DFT results

1. K4HClBr2 (space group P2/m, monoclinic), under biaxial strain of +2.25% in the (001) plane: DFT-r2SCAN (remark: without LO-TO splitting) top zone-centre optical mode 473 cm-1
2. CdCl2 (space group P42/mnm): DFT-r2SCAN V/N 25.5 Å³/atom; vs expt.: CdCl2 (R-3m): volume = 24.94 Å³/atom (diffraction)
3. In5P4Sb (space group I-4, tetragonal): DFT-PBEsol conduction-band effective mass 0.03 m₀
4. SrCa3Cl4Br4 (space group Cm, monoclinic): DFT-r2SCAN average high-frequency dielectric constant 2.971, static refractive index n(0) averaged over directions 1.724
5. Cu2Ag3 (space group Immm): EAM (force field) bulk modulus B0 118 GPa
6. InAl2BN4 (space group P-42m), at 2.5 GPa: PET-OMAD-S+D3(BJ) (machine-learned potential) V/N 10.0 Å³/atom
7. CsK2Br3 (space group I4/mmm): DFT-PBEsol formation energy per atom -1.85 eV atom⁻¹
8. anticotunnite Li2O, +1.6% [100] uniaxial strain: HSE06+BSE binding energy of the lowest Q = 0 exciton 0.944 eV, lowest optically allowed excitonic transition energy 6.584 eV, 589 nm refractive index with excitonic contributions included 1.798; vs expt.: unstrained Li2O (cubic, Fm-3m): refractive index = 1.644 (at 589 nm, 298 K)
9. zinc-blende GaN: RS-DDH computed minimum direct band gap 3.059 eV; vs expt.: band gap = 3.3 eV (zincblende, 0 K)
10. MgInIBrCl (space group Pmmm, orthorhombic): DFT-PBEsol (remark: doubtful: the cell and its end members may not have kept one structure) E_mix (ref. MgInBr2Cl and MgInI2Cl, both P4/mmm) 2.836 meV/atom
11. Mg3Sc4Ir (space group P4/mmm): DFT-HSE06 (remark: doubtful: it includes the strain energy of another functional's geometry) formation energy per atom -0.36 eV atom⁻¹
12. Cs2AlF5 (space group P4/mmm, tetragonal): DFT-PBEsol θD from the mean sound velocity 246.4 K